Calculated properties

| Formula | Symmetry | Case | Method | Remark | Result | expt. |
|---|---|---|---|---|---|---|
| Sc2SbTe | R-3m | - | AM05 | - | DOS near E_F (about ±0.2 eV) 0.508 states/eV per atom; average Fermi velocity 4.999 10⁵ m/s | - |
| BaSrBiTaO6 | Cm | - | SevenNet-0 (machine-learned potential) | - | lowest optical phonon frequency at Γ (imaginary shown as negative) -33.19 cm⁻¹ | - |
| In6WO12 | R-3 | (0001)-plane biaxial strain: +1.5% | PET-OMAD-S+D3(BJ) (machine-learned potential) | - | average volume per atom 12.4 Å3/atom | unstrained In6WO12 (R-3): volume 12.19 Å³/atom (diffraction) |
| Sc6AlN7 | Immm | (001)-plane biaxial strain: -1.6% | DFT (LDA) | - | computed band-gap energy 0.00 eV | - |
| CaInSnH | P3m1 | - | hybrid DFT (HSE06) | - | D_calc 4.932 g/cm3; average nearest-neighbor distance 2.310 angstrom; lattice parameter along the a axis 4.585 angstrom; lattice parameter c 5.079 angstrom; mean bond length between the Sn site and its 3 nearest neighbours 2.792 angstrom | - |
| HfNbC2 | Pmmn | - | PET-OMAD-S (machine-learned potential) | - | compression modulus 253 GPa | - |
| BaV2O6 | Pbam | - | PET-OMat-S+D3(BJ) (machine-learned potential) | doubtful: it relaxed to a cell whose proportions differ from the given one's by over 8% | average volume per atom 13.0 Å3/atom | - |
| BaCaAs2 | P-6m2 | - | DFT-PBEsol | - | C44 28.73 GPa; VRH Poisson's ratio 0.261; longitudinal sound velocity v_l (polycrystalline) 4.125 km/s; shear sound speed (polycrystalline) 2.347 km/s; θ_D from elastic constants 248.8 K | - |
| half-Heusler ZrCoBi | - | +1% uniaxial strain parallel to [110] | DFT-PBEsol | - | average volume per atom 19.4 Å3/atom | - |
| Ca2Y4SO7 | R3m | - | evGW0@r2SCAN | - | computed band-gap energy 5.73 eV | - |
| Pb4SSe2Te | R3m | - | rev-vdW-DF2 | - | computed band-gap energy 0.54 eV | - |
| Ga2PAs | Cm | - | DFT-PBEsol | - | enthalpy of formation -0.35 eV/atom | - |
| BaPd2Al3 | P6/mmm | - | SCAN | - | DOS near E_F (about ±0.2 eV) 0.679 states/eV per atom | - |
| NaAuBaSe2 | P2/c | - | DFT (r2SCAN) | - | D_calc 5.696 g/cm3; average nearest-neighbor distance 2.710 angstrom; lattice parameter along the a axis 7.402 angstrom; lattice parameter b 5.069 angstrom; lattice parameter c 8.258 angstrom; angle β between the conventional lattice vectors a and c 104.2 deg | - |
| TaRhCo | P63/mmc | (0001)-plane biaxial strain: +1.5% | DFT (r2SCAN) | - | DOS near E_F (about ±0.2 eV) 0.945 states/eV per atom; E_strained − E_unstrained 10.62 meV per atom; mean biaxial stress (tension positive) 7.993 GPa | - |
| InAuI2 | C2/m | - | B1WC | - | computed band-gap energy 1.11 eV | - |